| crystal | space group | system | experimental value | theory | remark | result |
|---|---|---|---|---|---|---|
| CaAs₂O₆ | No. 162 | - | - | PBE+D3(BJ) | - | computed energy gap 3.28 eV |
| intermetallic Mg₂Er₃Cr₁₃ | No. 166 | - | - | PBE | - | formation enthalpy 0.34 eV atom⁻¹ |
| intermetallic MnCoPtPd | No. 25 | -1.5% uniaxial strain along [100] | - | PBE | - | cell volume per atom 13.9 A^3/atom |
| SrSbFeMnO₆ | No. 146 | - | - | PBE | - | density ρ 5.700 g/cc; mean NN distance 2.035 Å; a 5.565 Å; lattice parameter c 13.56 Å; ⟨dNN⟩ (Sb site, 6-fold coordination) 2.336 Å |
| ordered WSe₁.₅Te₀.₅ | No. 156 | - | - | optB88-vdW | - | average electron effective mass 0.46 m0 |
| Mg3MnTe4 | P-4m2 | +2.25% biaxial strain in the (001) plane | - | MACE-MPA-0 (machine-learned potential) | - | cell volume per atom 34.5 A^3/atom |
| ordered GaSe₀.₂₅S₀.₇₅ | - | free-standing 2D crystal, +0.8% uniaxial strain in its plane, at right angles to a shortest lattice vector | - | PBEsol | - | strain energy per atom 0.349 meV/atom; uniaxial stress as force per unit width (positive for tension) 0.592 N/m |
| ordered W₀.₅Mo₀.₅N | No. 164 | - | - | PBE | - | min. optical phonon freq. at Γ (imag. as negative) 132.5 cm^-1 |
| strontium ruthenium niobium oxide Sr₂RuNbO₆ | No. 123 | - | - | PW91 | - | electronic DOS in a window of about ±0.2 eV centered on the Fermi energy 0.237 states/eV per atom; highest spin moment of any atom 0.868 μ_B |
| ReMoS₂Te₂ | No. 44 | -1.5% biaxial strain in the (001) plane | - | PBE | - | a 6.961 Å; cell length b 7.256 Å; lattice parameter c 10.49 Å; density ρ 7.542 g/cc; mean NN distance 2.500 Å; shortest S–neighbor distance in the first coordination shell 2.350 Å |
| cubic PbTiO3 | Pm-3m | - | - | RPBE | doubtful | average electron effective mass 0.68 m0 |
| gold copper silicide Au₃CuSi₄ | No. 10 | - | - | PET-MAD-S 1.6 (machine-learned potential) | without LO-TO splitting | maximum zone-center phonon frequency (no LO-TO splitting) 316 cm^-1 |
| cubic NbKO₃ | - | +1.5% biaxial strain in the (001) plane | - | PBE | - | computed energy gap 1.33 eV |
| InBPSb | No. 25 | - | - | SCAN | doubtful: it includes the strain energy of another functional's geometry | formation enthalpy 0.14 eV atom⁻¹ |
| zirconium tin selenide ZrSnSe₄ | No. 164 | - | - | PBE | doubtful: it includes the strain energy of another functional's geometry | formation enthalpy -0.84 eV atom⁻¹ |
| BaNbPO2 | P4/mmm | - | - | r²SCAN | - | elastic stiffness constant C33 249.0 GPa; elastic stiffness constant C44 55.40 GPa; Voigt-Reuss-Hill Poisson ratio ν_VRH 0.261; longitudinal sound speed in the polycrystalline material 6.445 km/s; shear sound speed (polycrystalline) 3.667 km/s; θD from the mean sound velocity 469.3 K |
| wurtzite HgSe | P63mc | - | HgSe (cubic, F-43m): formation enthalpy = -59 kJ/mol | PBEsol | - | formation enthalpy -0.23 eV atom⁻¹ |
| sodium lanthanum hafnium oxide NaLaHf₂O₆ | No. 121 | - | - | PBE | doubtful | average electron effective mass 1.47 m0 |
| ordered Cd₀.₅Hg₀.₅S | No. 156 | - | - | PBE+D3 | doubtful: it includes the strain energy of another functional's geometry | formation enthalpy -0.48 eV atom⁻¹ |
| W2S3Se | Cm | - | - | rev-vdW-DF2 | doubtful: it includes the strain energy of another functional's geometry | formation enthalpy -0.89 eV atom⁻¹ |
| nickel lead phosphide NiPb₃P₄ | No. 121 | -1% biaxial strain in the (100) plane | - | PBE | - | electronic DOS in a window of about ±0.2 eV centered on the Fermi energy 0.281 states/eV per atom; strain energy per atom 1.084 meV/atom; average in-plane stress (tensile positive) -0.659 GPa |
| PbSiS₄ | No. 82 | - | - | PET-OMat-S (machine-learned potential) | doubtful: it relaxed to a cell whose proportions differ from the given one's by over 8% | bulk modulus B 12 GPa |
| ordered Cd₀.₇₅Zn₀.₂₅Se | No. 6 | +2.4% uniaxial strain along [100], other dimensions held | - | PET-OMAD-S (machine-learned potential) | - | strain energy per atom 4.298 meV/atom; stress along the uniaxial loading direction (positive for tension) 2.118 GPa |
| B1 CdS | - | - | CdS (F-43m): volume = 24.81 Å³/atom (diffraction) | RPBE | - | cell volume per atom 21.6 A^3/atom |